CsKAu2Se2 (space group Amm2)
functional: DFT-PBEsol
average volume per atom: 32.8 Å^3/atom

rutile SnO2 (space group P42/mnm)
functional: DFT (LDA)
average volume per atom: 11.8 Å^3/atom
observed: volume = 11.91 Å³/atom (diffraction)